Calculated properties

LDA (VWN) run on Co2GeSi (P4/mmm), at p = 8 GPa finished: density of states N(E) averaged over approximately E_F ± 0.2 eV = 0.674 states/eV per atom, average electron speed at the Fermi level = 3.119 10⁵ m/s, spin polarisation in the vicinity of the Fermi level = 0.28 %, maximum atom-resolved spin moment = 0.353 Bohr magnetons
WC run on L12 Pd3Fe finished: density of states N(E) averaged over approximately E_F ± 0.2 eV = 0.850 states/eV per atom, average electron speed at the Fermi level = 3.107 10⁵ m/s, spin polarisation in the vicinity of the Fermi level = -44.68 %, maximum atom-resolved spin moment = 3.340 Bohr magnetons [experiment: ordered moment = 3 μB (for Fe, neutron diffraction)]